Computed values

## monoclinic V$_{2}$Hf$_{2}$C$_{3}$ (space group C2/m, No. 12)
GGA-PBEsol results
E$_{f}$: -0.80 eV per atom

## rhombohedral Sn$_{2}$Se$_{3}$ (space group R-3c, No. 167)
GGA-PBEsol results
E$_{f}$: -0.29 eV per atom

## trigonal Ag$_{2}$IrY$_{3}$ (space group P-3m1, No. 164)
PET-OMat-S (machine-learned potential) results
E$_{f}$: -0.54 eV per atom

## Ba6Zn6Ge3SnSi2 (space group P-62m)
r²SCAN results
E$_{f}$: -0.56 eV per atom

## La3Pt2Cu4 (space group C2/m)
HSE06 results
remark: doubtful: it includes the strain energy of another functional's geometry
E$_{f}$: -0.65 eV per atom

## monoclinic MoCr$_{2}$WZr$_{2}$ (space group C2/m, No. 12)
PET-OMat-S (machine-learned potential) results
E$_{f}$: -0.07 eV per atom

## MgScHfFe (space group P4mm)
WC results
remark: doubtful: it includes the strain energy of another functional's geometry
E$_{f}$: -0.09 eV per atom

## tetragonal AlIn$_{4}$CuSe$_{8}$ (space group P-42m, No. 111)
HSE06 results
E$_{f}$: -0.69 eV per atom

## monoclinic MoZrTi$_{2}$Se$_{3}$S$_{5}$ (space group Cm, No. 8)
HSE06 results
remark: doubtful: it includes the strain energy of another functional's geometry
E$_{f}$: -1.21 eV per atom

## monoclinic FeF$_{2}$ (space group C2/m, No. 12)
HSE06 results
remark: not the ground state; doubtful: it includes the strain energy of another functional's geometry
E$_{f}$: -2.48 eV per atom
experiment: FeF2 (P42/mnm): formation enthalpy -711.3 kJ/mol (298 K)

## rhombohedral CdCN$_{2}$ (space group R-3m, No. 166)
HSE06 results
remark: doubtful: it includes the strain energy of another functional's geometry
E$_{f}$: 0.08 eV per atom

## monoclinic IrLi$_{2}$Na$_{2}$O$_{4}$ (space group C2/m, No. 12)
r²SCAN results
E$_{f}$: -1.56 eV per atom

## orthorhombic MoNbSe$_{3}$Te (space group Pmn2$_{1}$, No. 31), two-dimensional crystal, 1-layer
HSE06+D3(BJ) results
remark: doubtful: it includes the strain energy of another functional's geometry
E$_{f}$: -0.52 eV per atom

## tetragonal Cu$_{2}$SiSe$_{4}$ (space group I-42m, No. 121)
HSE06 results
remark: doubtful: it includes the strain energy of another functional's geometry
E$_{f}$: -0.22 eV per atom

## orthorhombic ordered Sc$_{0.5}$In$_{0.5}$N (space group Pmma, No. 51)
LDA results
remark: doubtful: it includes the strain energy of another functional's geometry
E$_{f}$: -1.12 eV per atom

## monoclinic Bi$_{5}$Sb$_{3}$S$_{12}$ (space group Pm, No. 6)
TPSS results
remark: doubtful: it includes the strain energy of another functional's geometry
E$_{f}$: -0.35 eV per atom

## orthorhombic SnAl$_{5}$Cu$_{3}$Ag$_{6}$ (space group Fmm2, No. 42)
MACE-MPA-0 (machine-learned potential) results
remark: doubtful: it includes the strain energy of another functional's geometry
E$_{f}$: 0.07 eV per atom

## stannite CdCu$_{2}$GeSe$_{4}$ (space group I-42m, No. 121)
GGA-PBEsol results
E$_{f}$: -0.32 eV per atom

## HfZrPd12In2 (space group I4/mmm)
MS-PBEl results
remark: doubtful: it includes the strain energy of another functional's geometry
E$_{f}$: -0.72 eV per atom

## B2 ScZn (space group Pm-3m)
SevenNet-l3i5 (machine-learned potential) results
E$_{f}$: -0.39 eV per atom
experiment: formation enthalpy -83 kJ/mol (298 K, high-temperature direct synthesis calorimetry)

## orthorhombic ZnMg$_{2}$S$_{2}$Se (space group Cmc2$_{1}$, No. 36)
vdW-DF2 results
E$_{f}$: -1.45 eV per atom

## monoclinic GaHgZnAgS$_{2}$Se$_{2}$ (space group Cm, No. 8)
PBEsol+D3 results
remark: doubtful: it includes the strain energy of another functional's geometry
E$_{f}$: -0.45 eV per atom

## CsVSSe2 (space group P-1)
LDA results
remark: doubtful: it includes the strain energy of another functional's geometry
E$_{f}$: -0.97 eV per atom

## hexagonal CuMgAs (space group P6$_{3}$mc, No. 186)
BEEF-vdW results
remark: doubtful: it includes the strain energy of another functional's geometry
E$_{f}$: -0.29 eV per atom